zincblende GaN (F-43m, #216), +1.5% axial strain in the [111] direction by DFT-LDA => volume per atom 11.3 Å3/atom; vs measured: unstrained GaN (P63mc): volume 11.52 Å³/atom (diffraction)
In2N (P63mc) by DFT-LDA => near-Fermi-level density of states (DOS, window half-width ≈ 0.2 eV) 0.220 states/eV per atom
YPd<sub>2</sub>Al (P6<sub>3</sub>/mmc, #194) by vdW-DF (remark: doubtful: it includes the strain energy of another functional's geometry) => heat of formation -0.94 eV atom⁻¹
ordered Sc<sub>0.5</sub>In<sub>0.5</sub>N (R-3m, #166), 3 GPa by r2SCAN meta-GGA => calculated direct gap E<sub>g</sub>,dir 3.107 eV
Sc3Al2N5 (R-3m) by HSE06 hybrid DFT => softest optical mode frequency at q = 0 (negative if unstable) 126.5 cm⁻¹
Re<sub>5</sub>Ga (Cmmm, #65) by DFT (PBEsol) => near-Fermi-level density of states (DOS, window half-width ≈ 0.2 eV) 0.955 states/eV per atom, G<sub>H</sub> 78.51 GPa, modulus of elasticity (Hill average) 217.8 GPa, Hill-averaged Poisson ratio 0.387, polycrystalline longitudinal sound velocity 4.731 km/s, transverse elastic wave velocity in the polycrystal 2.029 km/s
TiIrRuAl6 (P4mm) by r2SCAN meta-GGA => near-Fermi-level density of states (DOS, window half-width ≈ 0.2 eV) 0.416 states/eV per atom
ScSi (Pnma, #62) by WC (remark: doubtful: it includes the strain energy of another functional's geometry) => heat of formation -0.89 eV atom⁻¹
AgNi<sub>2</sub>Cu<sub>3</sub> (P6/mmm, #191) by r2SCAN+rVV10 => heat of formation 0.24 eV atom⁻¹
TaAg<sub>2</sub>Cu<sub>3</sub> (P4mm, #99) by DFT (PBEsol) (remark: without LO-TO splitting) => highest optical phonon frequency at Γ 228 cm⁻¹
CoPS (Pmn21) by HSE12s => conduction-band effective mass 0.70 m_0
Lu<sub>5</sub>In (P4/mmm, #123) by HISS => near-Fermi-level density of states (DOS, window half-width ≈ 0.2 eV) 1.055 states/eV per atom
LaAu<sub>4</sub> (I4/mmm, #139) by vdW-DF-C09 => near-Fermi-level density of states (DOS, window half-width ≈ 0.4 eV) 0.350 states/eV per atom
CaMgAu2Al (I-4m2) by r2SCAN meta-GGA => intrinsic resistivity at 300 K 14.3 micro-ohm cm
ordered Hf<sub>0.75</sub>Ti<sub>0.25</sub>C (Pm-3m, #221) by PET-OMAD-S (machine-learned potential) => heat of formation -0.95 eV atom⁻¹
TiTa<sub>2</sub>Nb<sub>3</sub> (P4/mmm, #123) by PET-OMAD-S (machine-learned potential) => volume per atom 17.4 Å3/atom
Ba<sub>3</sub>Be<sub>3</sub>AsP<sub>2</sub>H<sub>3</sub> (R3, #146) by HSE06 hybrid DFT => calculated direct gap E<sub>g</sub>,dir 2.659 eV
BeO (P4<sub>2</sub>/mnm, #136), +2% axial strain in the [110] direction by DFT-LDA => volume per atom 7.0 Å3/atom; vs measured: unstrained BeO (P42/mnm): volume 6.97 Å³/atom (diffraction)
TiSi2C3 (P63mc), +3% uniaxial strain along [0001], other dimensions held by DFT (PBEsol) => strain-induced change in total energy 12.53 meV/atom, stress along the uniaxial loading direction (positive for tension) 11.82 GPa
SC16 GaAs by M06-SX => calculated direct gap E<sub>g</sub>,dir 0.173 eV; vs measured: GaAs (cubic, F-43m): band gap 1.4 eV (298 K)
RbKBaSrBr<sub>6</sub> (R3, #146), at the lattice parameters of RbKBaSrI<sub>6</sub> by r2SCAN meta-GGA => mean nearest-neighbour (NN) spacing 3.259 angstrom, mean bond length between the Br site and its 4 nearest neighbours 3.514 angstrom
CsK<sub>2</sub>InCl<sub>6</sub> (R3, #146), biaxial ε<sub>∥</sub> = -2%, (0001) plane by HSE06 hybrid DFT => calculated direct gap E<sub>g</sub>,dir 5.388 eV
LaMo2Si2C (P4/mmm) by DFT-LDA => softest optical mode frequency at q = 0 (negative if unstable) 129.6 cm⁻¹
Ta3Mo (P4/mmm) by r2SCAN meta-GGA => crystallographic density D<sub>x</sub> 15.31 g/cm3, mean nearest-neighbour (NN) spacing 2.823 angstrom, cell length a 4.611 angstrom, c 3.258 angstrom, mean radius of the first coordination shell around the tantalum site 2.976 angstrom
ZnHfN<sub>2</sub> (I-42d, #122), biaxial ε<sub>∥</sub> = +1.6%, (001) plane by r2SCAN+D3(BJ) => static dielectric constant κ 11.4
K<sub>2</sub>PbSeTe (P2<sub>1</sub>/m, #11) by PET-OMat-S+D3(BJ) (machine-learned potential) => G<sub>H</sub> 7.81 GPa, modulus of elasticity (Hill average) 19.78 GPa, Hill-averaged Poisson ratio 0.267, polycrystalline longitudinal sound velocity 2.450 km/s, transverse elastic wave velocity in the polycrystal 1.382 km/s, θ<sub>D</sub>^el 133.8 K
Pb<sub>6</sub>HgSTe<sub>6</sub> (R3m, #160) by DFT (PBEsol) => calculated direct gap E<sub>g</sub>,dir 0.525 eV
InGa<sub>2</sub>AlP<sub>4</sub> (P-42m, #111), biaxial ε<sub>∥</sub> = -0.5%, (001) plane by DFT (PBEsol) => static dielectric constant κ 12.5
Rb<sub>2</sub>SiF<sub>2</sub>Cl<sub>4</sub> (C2/m, #12) by BLYP (remark: doubtful: it includes the strain energy of another functional's geometry) => heat of formation -2.05 eV atom⁻¹
In<sub>2</sub>BNP<sub>2</sub> (Cm, #8) by DFT-LDA => heat of formation -0.18 eV atom⁻¹
SnSi3 (P-3m1), at 3 GPa by mBJ => calculated band-gap energy 0.40 eV
GeSi6C (P-42m), on the lattice of SnSi6C by rMGGAC => near-Fermi-level density of states (DOS, window half-width ≈ 0.2 eV) 0.015 states/eV per atom